Simulation summary

In experiments on Ni3Sn4 (C2/m), the formation enthalpy is -168 kJ/mol. Within SevenNet-l3i5 (machine-learned potential), monoclinic Ni<sub>3</sub>Sn<sub>4</sub> (space group C2/m) is found to have a formation enthalpy of -0.24 eV atom⁻¹.
Within PW91, the tetragonal BaO<sub>2</sub>(001) surface (film 6.9 angstroms in thickness) is found to have a conduction band minimum below the vacuum level of 1.57 eV.
Within rVV10, the (100) surface of LaMnSi (space group P4/nmm) (8.0 Å film) is found to have a D(E) averaged from about 0.2 eV below to about 0.2 eV above E<sub>F</sub> of 1.109 states/eV per atom, a spin polarisation in the vicinity of the Fermi level of -13.38 % and a largest local magnetic moment (spin contribution) of 1.999 Bohr magnetons.
The point defect C<sub>N</sub> (next to 4 Hf and 2 Zr) in tetragonal HfZr<sub>2</sub>N<sub>3</sub> (space group I4/mmm) (16.7% C-doped) was studied in PBE, where its D(E) averaged from about 0.4 eV below to about 0.4 eV above E<sub>F</sub> equals 0.295 states/eV per atom.
The (010) surface of FeB-type YNi (space group Pnma) (6.1 Å film) was studied in PET-MAD-S 1.6 (machine-learned potential), where its surface energy γ equals 1.43 J/m².
the orthorhombic Ni<sub>2</sub>GeSi(110) surface (space group Pmm2) (film 4.6 angstroms in thickness) was studied in PET-OMat-S (machine-learned potential), where its surface energy γ equals 0.77 J/m².
Within PBE, the E-phase TiNiSi(100) surface (film 6.2 angstroms in thickness) is found to have a workfunction of 4.59 eV.
Within r2SCAN+SOC, the orthorhombic PtNiSi<sub>2</sub>(010) surface (space group Pmc2<sub>1</sub>) (film 17.6 angstroms in thickness) (remark: doubtful: it includes the strain energy of another functional's geometry) is found to have a surface energy γ of 2.22 J/m².
Bi substituting for W in TaTiW2 (space group P2/m) (25% Bi) was studied in r2SCAN, where its D(E) averaged from about 0.4 eV below to about 0.4 eV above E<sub>F</sub> equals 0.725 states/eV per atom.
cubic KNaTaNbO<sub>6</sub> (space group F-43m) was studied in PBE (remark: doubtful), where its hole conductivity effective mass (directional harmonic mean) equals 1.594 m_e.
the orthorhombic NiSi(001) surface (space group Pnma) (film 8.3 angstroms in thickness) was studied in PBE, where its D(E) averaged from about 0.2 eV below to about 0.2 eV above E<sub>F</sub> equals 0.439 states/eV per atom.
In substituting for Sn in a sheet of SnO2 (25% In) was studied in r2SCAN, where its net μ<sub>spin</sub> per cell equals 1 Bohr magnetons and its largest local magnetic moment (spin contribution) equals 0.148 Bohr magnetons.